WSSe (P3m1)
functional: HISS+SOC
calculated smallest direct gap: 1.353 eV
lab value: WSSe (alloy, P63/mmc): optical gap 1.77 eV (1 layer, micro-photoluminescence peak)

Ba3NP (P63/mmc)
functional: r2SCAN+SOC
volume: 29.6 Å³/atom